TaSiGe₂ (space group R3m, #160)
functional: PET-MAD-S 1.6 (machine-learned potential)
volume: 22.9 Å³/atom

NiSb (space group P63/mmc), started as wurtzite
functional: DFT-r2SCAN
density: 7.213 g/cm³
mean distance to the nearest neighbour: 2.497 Å
lattice constant a: 4.325 Å
lattice constant c: 5.130 Å
shortest distance from Ni to another atom: 2.497 Å
experiment: a = 3.942, c = 5.155 Å (NiAs type (B8), 50 at.% Sb); NiSb (hexagonal, P63/mmc): density 8.23 g/cm³

AuCu3-type ScIn3 (space group Pm-3m)
functional: MACE-MPA-0 (machine-learned potential)
remark: without LO-TO splitting
top optical phonon: 178 cm-1

Eu₃Ga₄Si₆ (space group P-3m1, #164)
functional: PBE+U
volume: 22.2 Å³/atom

alpha-quartz SiO₂ (space group P3₂21, #154), (0001) biaxial strain, ε = -1.5%
functional: HSEsol
calculated smallest direct gap: 7.934 eV
experiment: unstrained SiO2 (P42/mnm): optical gap 8.75 eV (single crystal, 290 K, optical absorption threshold)

MgCd3Te4 (space group Cc)
functional: DFT-PBEsol
volume: 34.0 Å³/atom

InGaP₂ (space group P3m1, #156), (0001) biaxial strain, ε = -0.8%
functional: MACE-MPA-0 (machine-learned potential)
lowest optical phonon at the zone centre (negative if imaginary): 68.24 cm⁻¹

wurtzite CuH, +2% biaxial strain in (10-10), no Poisson relaxation
functional: DFT-PBEsol
remark: without LO-TO splitting
top optical phonon: 1137 cm-1

CdZn₄S₅ (space group R3m, #160), (10-10) biaxial strain, ε = -2.4%
functional: MACE-MPA-0 (machine-learned potential)
volume: 20.8 Å³/atom

Al₅NP₄ (space group Imm2, #44), under uniaxial strain of +1.6% in the [010] direction
functional: DFT-PBE
hole mass (harmonic mean over directions): 0.453 m_e
energy relative to the unstrained cell: 2.047 meV/atom
uniaxial stress, positive in tension: 2.240 GPa

Mg₂GeSiN₄ (space group Pc, #7)
functional: DFT (LDA)
shortest distance from N to its first shell of neighbours: 1.737 Å
longest distance from N to its first shell of neighbours: 2.093 Å

ScGa₃O₆ (space group P-3m1, #164)
functional: DFT (LDA)
mean electron mass: 0.28 m_e

LuSiGeNbO₈ (space group I-4m2, #119), under 2 GPa pressure
functional: DFT-PBE
change in volume: -1.028 %

Al₄HfZrC₅ (space group R3m, #160), (11-20) biaxial strain, ε = -3%
functional: DFT-PBE
lattice constant a: 3.282 Å
lattice constant c: 39.84 Å
density: 5.737 g/cm³
mean distance to the nearest neighbour: 2.044 Å
shortest distance from C to its first shell of neighbours: 1.902 Å
longest distance from C to its first shell of neighbours: 2.376 Å

AgVTe2 (space group R-3m), on the lattice of AgSbTe2
functional: LDA (VWN)
net moment: 0.53 μB/atom

HgI (space group Fm-3m, #225)
functional: rSCAN
calculated band gap: 0.00 eV
experiment: HgI (I4/mmm): band gap 2.37 eV (at 300 K, by optical absorption, on a single crystal)

SnMgO₂ (space group Aem2, #39)
functional: DFT (LDA)
mean electron mass: 0.37 m_e

Nb₂AsP (space group Imm2, #44)
functional: vdW-DF-C09
volume: 16.6 Å³/atom

PdNiSi₂ (space group Pmc2₁, #26)
functional: DFT-PBE
density of states within about 0.2 eV of the Fermi level: 0.260 states/eV per atom

SnPbSeTe (space group R3m, #160)
functional: PW91
calculated band gap: 0.26 eV

GaAlO₃ (space group Cm, #8), +2.25% biaxial strain in (001), no Poisson relaxation
functional: DFT-PBEsol
mean distance to the nearest neighbour: 1.846 Å
shortest distance from Al to its first shell of neighbours: 1.790 Å
longest distance from Al to its first shell of neighbours: 2.046 Å

CdZnTe2 (space group P3m1), +1.5% uniaxial strain along [11-20], other dimensions held
functional: PBE0@PBE
calculated smallest direct gap: 2.201 eV

SnO₂ (space group I4₁/amd, #141), in the TiO₂ lattice
functional: DFT-PBE
remark: without LO-TO splitting
top optical phonon: 958 cm-1
experiment: unstrained SnO2 (P42/mnm): highest zone-centre phonon 781 cm⁻¹ (Raman)

HfZrSi4 (space group F222)
functional: DFT-PBE
density: 6.436 g/cm³
mean distance to the nearest neighbour: 2.651 Å
lattice constant a: 5.086 Å
lattice constant b: 8.663 Å
lattice constant c: 8.948 Å
mean distance from the Zr site to its 10 nearest neighbours: 2.829 Å